Calculated properties

crystal & space group & case & method & remark & result & measured \\
\hline
ZrTaAlC & P$\bar{6}$m2 & - & MACE-MPA-0 (machine-learned potential) & - & G$_{VRH}$ 88.98 GPa; modulus of elasticity (Hill average) 223.2 GPa; highest Γ-point phonon frequency of the simulation cell 509.5 1/cm; energy relative to the ordered P$\bar{3}$m1 structure -21.39 meV per atom; Poisson's ratio (Voigt–Reuss–Hill average) 0.254; isotropic aggregate V$_P$ 5.723 km s⁻¹ & - \\
ordered Hf$_{0.5}$Ti$_{0.5}$O$_2$ & Pnc2 & -2.4% biaxial strain in the (001) plane & PBE & - & mean atomic volume 11.4 Å³ per atom & - \\
IrPd2NiSi4 & Pm & - & LDA & - & density of states N(E) averaged over approximately E$_F$ ± 0.4 eV 0.270 states/eV per atom & - \\
Mg$_3$BiPAs$_2$ & P$\bar{6}$m2 & at 1.5 GPa & PET-OMAD-S+D3(BJ) (machine-learned potential) & - & lowest zone-center optical phonon frequency (negative if imaginary) -40.41 1/cm & - \\
CrAl$_3$O$_6$ & R3 & at 6 GPa & PBE+U & - & maximum site-projected spin moment 2.827 μ_B & - \\
Ni2In-type Rb2S & P63/mmc & - & PBEsol & - & density 3.553 g cm⁻³; mean NN distance 3.320 Å; a 5.465 Å; mean first-shell distance at the Rb site 3.564 Å & Rb2S (cubic, Fm-3m): density = 2.91 g/cm³ (298 K) \\
CuPt-ordered In$_{0.5}$Al$_{0.5}$P & R3m & - & GW (G0W0 from PBEsol) & - & theoretical electronic band gap 1.96 eV & In0.5Al0.5P (alloy, F-43m): smallest direct gap = 2.69 eV (film, 5 K) \\
InGa$_3$N$_3$Sb & Pmm2 & -0.8% uniaxial strain along [100] & r2SCAN & - & density of states N(E) averaged over approximately E$_F$ ± 0.2 eV 0.125 states/eV per atom & - \\
Ho$_7$Cr$_4$Sn$_{13}$ & Pm & - & PBE & - & a 11.51 Å; lattice parameter b 4.450 Å; lattice parameter c 11.57 Å; conventional unit cell angle β 90.10 ° & - \\
SrYIr$_4$C$_4$ & F222 & - & PBEsol & - & mean atomic volume 14.0 Å³ per atom & - \\
LiBiO3 & R-3c & - & PBE & doubtful: it includes the strain energy of another functional's geometry & formation energy -1.18 eV/atom & - \\
HfSi$_2$O$_6$ & C2 & - & SevenNet-l3i5 (machine-learned potential) & - & mean atomic volume 16.2 Å³ per atom & - \\
WSeTe & P$\bar{6}$m2 & - & rev-vdW-DF2 & - & mean atomic volume 22.9 Å³ per atom & - \\
ordered Hf$_{0.5}$Ti$_{0.5}$NbC$_2$ & C2/m & -1.2% biaxial strain in the (001) plane & PBEsol & - & mean atomic volume 10.8 Å³ per atom & - \\
PdAu$_2$In$_3$ & Cmmm & -3% biaxial strain in the (100) plane, other dimensions held & PBEsol & doubtful & density of states N(E) averaged over approximately E$_F$ ± 0.4 eV 0.353 states/eV per atom; strain energy per atom 23.79 meV per atom & - \\
Be$_3$Ti & R$\bar{3}$m & +1.6% uniaxial strain along [11-20] & PBEsol & - & density of states N(E) averaged over approximately E$_F$ ± 0.4 eV 0.530 states/eV per atom; degree of spin polarisation around E$_F$ -8.84 %; maximum site-projected spin moment 0.592 μ_B; strain energy per atom 1.816 meV per atom; uniaxial stress σ (positive in tension) 3.581 GPa & - \\
HfSi$_3$O$_8$ & C2 & on the lattice of GeSi3O8 & PBE & - & theoretical electronic band gap 5.40 eV & - \\
Na$_2$HgSiO$_4$ & C222$_1$ & - & LAK & doubtful & directional harmonic mean hole mass ⟨1/m$_h$*⟩⁻¹ 3.131 m0 & - \\
Sn2STe & Cm & -1% uniaxial strain along [100] & PW91 & - & strain energy per atom 0.566 meV per atom; uniaxial stress σ (positive in tension) -0.210 GPa & - \\
ScGe$_2$SbTe$_5$ & P3m1 & +0.75% biaxial strain in the (0001) plane & r2SCAN & - & directional harmonic mean hole mass ⟨1/m$_h$*⟩⁻¹ 0.086 m0 & - \\
ScGeSbTe$_4$ & I$\bar{4}$m2 & -1.5% biaxial strain in the (001) plane & PBE & doubtful & strain energy per atom 6.157 meV per atom & - \\
rock salt TiC & Fm$\bar{3}$m & - & PBE & - & density of states N(E) averaged over approximately E$_F$ ± 0.2 eV 0.150 states/eV per atom; isotropically averaged Drude plasma energy 3.622 eV; mean ρ$_0$ × λ over crystal directions 23.12 10⁻¹⁶ Ω m²; avg. Fermi velocity v$_F$ 5.675 10⁵ m/s & - \\
GaF$_3$ & R$\bar{3}$c & - & PBEsol & - & mean atomic volume 11.7 Å³ per atom & volume = 11.77 Å³/atom (293 K, diffraction) \\
monoclinic Ag$_3$VO$_4$ & - & -0.75% biaxial strain in the (001) plane & r2SCAN & - & lowest zone-center optical phonon frequency (negative if imaginary) 40.16 1/cm; ⟨ε$_∞$⟩ 5.762; mean long-wavelength refractive index 2.400 & - \\
ordered MgI$_{0.5}$Br$_{1.5}$ & - & 2D form & PBE0@PBE & doubtful & E$_{vac}$ − E$_{CBM}$ 2.53 eV & - \\
SrPbHf2O6 & P4/mmm & - & r2SCAN & doubtful & CBM effective mass 0.81 m0 & - \\
ordered Hf$_{0.25}$Zr$_{0.5}$Ti$_{0.25}$O$_2$ & P2 & - & r2SCAN & - & CBM effective mass 0.93 m0 & - \\
AlPS$_4$ & P$\bar{4}$2c & +2.4% biaxial strain in the (001) plane, other dimensions held & PBE+D3(BJ) & - & ε(0) 6.0 & - \\
V$_2$CO & R$\bar{3}$m & -4.5% biaxial strain in the (0001) plane & PBEsol & - & strain component in the direction normal to (0001) 3.793 % & - \\
HfSnSe$_4$ & P3m1 & at 1.5 GPa & PBE+D3(BJ) & - & a 3.742 Å; lattice parameter c 11.96 Å; density 7.021 g cm⁻³; mean NN distance 2.682 Å; average Hf-site bond length (6 nearest neighbors) 2.671 Å & - \\
YAgOSe & R3m & - & PBEsol & - & mean atomic volume 18.1 Å³ per atom & - \\
YInSnMoS$_8$ & I$\bar{4}$m2 & - & LDA & doubtful & density of states N(E) averaged over approximately E$_F$ ± 0.4 eV 0.208 states/eV per atom & - \\